First-principles data

SnZnSe2 in R3m, no. 160
functional: SevenNet-l3i5+D3(BJ) (machine-learned potential)
bulk modulus: 31 GPa

ordered W0.5Mo0.5Si2 in Cmme, no. 67
functional: PET-OMat-S (machine-learned potential)
bulk modulus: 209 GPa

HfTa2Si6 in C222
functional: PET-OMAD-S (machine-learned potential)
bulk modulus: 164 GPa

Ce2Ni5Cu5 in Amm2, no. 38
functional: SevenNet-0 (machine-learned potential)
bulk modulus: 129 GPa

antifluorite K2Se in Fm-3m
functional: PBE
bulk modulus: 16 GPa

PbZr3O8 in Cmmm, no. 65
functional: SevenNet-0+D3(BJ) (machine-learned potential)
bulk modulus: 178 GPa

Fe3CoPt5Ni3 in P2/m, no. 10
functional: MACE-MPA-0 (machine-learned potential)
bulk modulus: 215 GPa

Ag3Pb in Fm-3m, no. 225
functional: EAM (force field)
bulk modulus: 90 GPa

B3C6PN2 in P1, no. 1
functional: PET-OMAD-S (machine-learned potential)
bulk modulus: 323 GPa

Ba3CaTi4O12 in Im-3m, no. 229
functional: SevenNet-0 (machine-learned potential)
bulk modulus: 163 GPa

LiTlGe in P63mc, no. 186
functional: MACE-MPA-0 (machine-learned potential)
bulk modulus: 31 GPa

ordered Sn0.875Ge0.125 in P-43m, no. 215
functional: PET-OMAD-S (machine-learned potential)
bulk modulus: 40 GPa

AuCuSn2 in P-3m1, no. 164
functional: PET-OMat-S (machine-learned potential)
bulk modulus: 73 GPa

Ti3CN2 in P-3m1, no. 164
functional: GFN1-xTB (tight binding)
bulk modulus: 246 GPa

Ba2CaF6 in P-3m1, no. 164
functional: PET-MAD-S 1.6 (machine-learned potential)
bulk modulus: 65 GPa

La4HfZr2O12 in R-3
functional: MACE-MPA-0 (machine-learned potential)
bulk modulus: 139 GPa

ZrSn3C4 in P-43m, no. 215
functional: PBEsol
bulk modulus: 137 GPa

TiTaRu2Al2 in Pmm2
functional: PET-OMat-S (machine-learned potential)
bulk modulus: 176 GPa

PbGeSi4N8 in Pm
functional: PET-MAD-S 1.6 (machine-learned potential)
bulk modulus: 182 GPa

Mg2SiGeN4 in Pc, no. 7
functional: PET-OMat-S (machine-learned potential)
bulk modulus: 157 GPa

ordered Ga0.8Al0.2P in R3m, no. 160
functional: LDA
bulk modulus: 90 GPa

LuInTa2O8 in P2, no. 3
functional: PBEsol
bulk modulus: 162 GPa

NaLiSe in F-43m, no. 216
functional: SevenNet-l3i5 (machine-learned potential)
bulk modulus: 26 GPa

LaGe2TaO8 in I-4m2, no. 119
functional: SevenNet-l3i5 (machine-learned potential)
bulk modulus: 162 GPa

diamond-cubic Ge in Fd-3m
functional: PBE
bulk modulus: 59 GPa
experiment: bulk modulus 74 GPa (ultrasonic transit times to 6 GPa)

ordered Sn0.5Si0.5O2 in Pmmm, no. 47
functional: r2SCAN
bulk modulus: 246 GPa

HfSn3S4Se4 in Pm
functional: PET-OMat-S+D3(BJ) (machine-learned potential)
bulk modulus: 33 GPa

Y6TaNbO14 in C2/m, no. 12
functional: MACE-MPA-0+D3(BJ) (machine-learned potential)
bulk modulus: 165 GPa

HgZn5Te6 in Cm, no. 8
functional: Stillinger-Weber (force field)
bulk modulus: 52 GPa

MgZnCd4O6 in C2, no. 5
functional: SevenNet-0+D3(BJ) (machine-learned potential)
bulk modulus: 107 GPa

Sn2Si3Ge5 in C2
functional: PET-OMat-S (machine-learned potential)
bulk modulus: 58 GPa

Sn3WO8 in Immm
functional: PBEsol
bulk modulus: 162 GPa